Crystal, Symmetry, System, Theory, Remark, Result, experiment
InGaP2O8, C2, -, DFT-r2SCAN, -, lowest q = 0 optical phonon frequency ν_opt (minus sign if imaginary) 64.97 cm⁻¹, -
Be5Hf, P6/mmm, -, PBEsol+SOC, -, calculated energy gap 0.0 eV, -
CsRb2MgBr5, Immm, "biaxial ε_∥ = +1.5%, (100) plane", r²SCAN+D3(BJ), -, ε(0) 7, -
Au2Ag3, C2/m, -, MACE-MPA-0 (machine-learned potential), without LO-TO splitting, top zone-centre optical mode 132 cm⁻¹, -
Mg2AuGaSe4, I-42m, -, MN15, -, calculated minimum direct band gap 3.260 eV, -
Sc2CuAgSn2S6, Cm, -, DFT-PBEsol, doubtful, "mean electronic dielectric constant ε_∞ 12.38; n_avg (long-wavelength limit, mean over directions) 3.518", -
KSrCO3F, P-6m2, -, DFT (LDA), -, calculated minimum direct band gap 4.264 eV, "optical gap 6.36 eV (single crystal, UV transmission cut-off wavelength)"
ordered LiNaS0.5Te0.5, P4mm, -, DFT-r2SCAN, -, formation energy from the elements -1.1 eV/atom, -
Sr6Te2S3Se, C2, -, DFT-HSE06, -, calculated minimum direct band gap 3.216 eV, -
Pd2AgGa2, P-3m1, -, r²SCAN-L, -, atomic volume 17 Å^3/atom, -
ZrSnTaSe4Te2, Cm, -, DFT-HSE06, doubtful: it includes the strain energy of another functional's geometry, formation energy referenced to the C2/m phases of Sn2TaSe4Te2 and Zr2TaSe4Te2 -8.568 meV per atom, -
InGa2P3, I-4m2, "biaxial ε_∥ = +3%, (001) plane", DFT-r2SCAN, -, cell parameter a 4.070 Å; cell parameter along the c axis 16.41 Å; density ρ 4.244 g/cm3; avg. NN distance r_NN 2.430 Å; minimum distance from Ga to its nearest neighbors 2.406 Å; distance from Ga to its farthest first-shell neighbor 2.412 Å, -
In3GaNP2As, Pm, -, PET-OMAD-S (machine-learned potential), -, atomic volume 22 Å^3/atom, -
L12 TiPd3, -, -, r²SCAN+rVV10, -, atomic volume 15 Å^3/atom, volume 13.94 Å³/atom (diffraction)
Sc3GeSe2, Immm, -, DFT (LDA), -, Debye characteristic temperature from elastic data 418.5 K, -
VPb2Cl6, C2/m, -, rVV10, without LO-TO splitting, top zone-centre optical mode 257 cm⁻¹, -
ceria (CeO2), Fm-3m, +1% biaxial strain in the (001) plane, DFT-PBEsol, -, calculated energy gap 1.9 eV, unstrained CeO2 (Fm-3m): band gap 3.2 eV (approximate value)
YCoAl2, Cmcm, uniaxial strain ε = +0.5% along [100], DFT-PBEsol, -, density of states within about 0.2 eV of the Fermi energy 0.770 states/eV per atom; energy relative to the unstrained structure 0.139 meV per atom; σ_uniaxial (tensile > 0) 0.501 GPa, -
Cd2B, P-3m1, -, DFT (LDA), -, atomic volume 15 Å^3/atom, -
CaRh2C2, Fddd, -, DFT-HSE06, -, atomic volume 13 Å^3/atom, -
half-Heusler TiIrAs, F-43m, -, DFT-PBEsol, doubtful, "mean electronic dielectric constant ε_∞ 19.09; n_avg (long-wavelength limit, mean over directions) 4.369", -
wurtzite InSb, P63mc, +1.8% shear strain between [1-100] and [0001], PET-OMat-S (machine-learned potential), -, lowest q = 0 optical phonon frequency ν_opt (minus sign if imaginary) 29.30 cm⁻¹, -
CaZrO3 (calcium zirconate), R3c, -, DFT (LDA), -, calculated energy gap 4.5 eV, -
AgCuMgSnTe4, I-4, uniaxial strain ε = +2% along [001], B3PW91, -, calculated energy gap 1.1 eV, -